[GGA-PBEsol] CaNi4Si2 (P42/mnm), (001) surface, 9.0 Å film: density of states within about 0.2 eV of the Fermi energy = 0.688 states/eV per atom
[LDA] YCu3Ga2 (P6_3/mmc, hexagonal), (10-10) surface, 7.1 Å thick film (remark: doubtful: it includes the strain energy of another functional's geometry): γ_surf = 2.0 J/m2
[r²SCAN] Co4Cu (R-3m, rhombohedral): aggregate shear-wave velocity V_S = 3.220 km s⁻¹, elastic Debye temperature θ_D = 482.4 K
[r²SCAN] Pd5Au7 (C2/m, monoclinic), (100) surface, 19.3 Å thick film: γ_surf = 1.4 J/m2
[r2SCAN+D3(BJ)-ATM] Ca4RhAg3 (R-3m, rhombohedral), Ca_i (q = 0), vs. pure elements, 32 atoms/cell (remark: doubtful): formation enthalpy = 2.5 eV
[BLYP+U+SOC] EuZn2Ge2 (I4/mmm, tetragonal): magnetic moment per atom = 1.4 μB per atom; vs experiment: saturation moment per atom = 1.32 μB (powder, in a saturating field, 2 K, magnetization at 5.5 T)
[r2SCAN+SOC] BaMg6Ga4 (P-6m2), neutral Ga vacancy (8-fold site), 33-atom cell: density of states within about 0.4 eV of the Fermi energy = 0.311 states/eV per atom
[PET-OMat-S (machine-learned potential)] TaW2 (C2/m): cell volume per atom = 17 Å³ per atom
[r2SCAN+SOC] full-Heusler TiRu2Si, (110) surface, 18.9 Å thick film: density of states within about 0.2 eV of the Fermi energy = 0.224 states/eV per atom
[LDA] InCrO2 (R-3m, rhombohedral) (remark: doubtful: it includes the strain energy of another functional's geometry): formation energy = -1.7 eV/atom
[HSE] LuCd, (110) film, about 13 Å thick, with Pd for the outermost Cd (remark: doubtful): electron work function = 3.4 eV
[LDA] Hf6CN (P312, trigonal) (remark: doubtful: it includes the strain energy of another functional's geometry): ΔE_mix vs. P6322 Hf3N and P6322 Hf3C = -1.433 meV atom⁻¹
[GGA-PBEsol] BaSr4Zn (P4/mmm) (remark: without LO-TO splitting): highest phonon wavenumber at q = 0 (without LO–TO splitting) = 112 1/cm
[r²SCAN] MgTiTa (P4/nmm, tetragonal), Al_Mg, Al doping level: 25%: density of states within about 0.4 eV of the Fermi energy = 0.882 states/eV per atom
[GGA-PBEsol] Ba5V5O14 (P-3m1, trigonal), N_O (2-fold site), site fraction 1/14 (remark: doubtful): ΔE_sub = 2.8 eV
[HSE06+BSE] fergusonite LuNbO4 (C2/c) (remark: doubtful): binding energy E_b of the lowest-energy direct exciton = 0.838 eV, lowest dipole-allowed exciton energy = 4.975 eV, 589 nm refractive index with excitonic contributions included = 2.237